With HSEsol, we obtain for Lu2Si2O7 in C2/m a computed band gap of 6.42 eV. When Lu2Si2O7 (C2/m) is measured, the optical gap is 7.15 eV (10 K, exciton peak in synchrotron VUV luminescence excitation).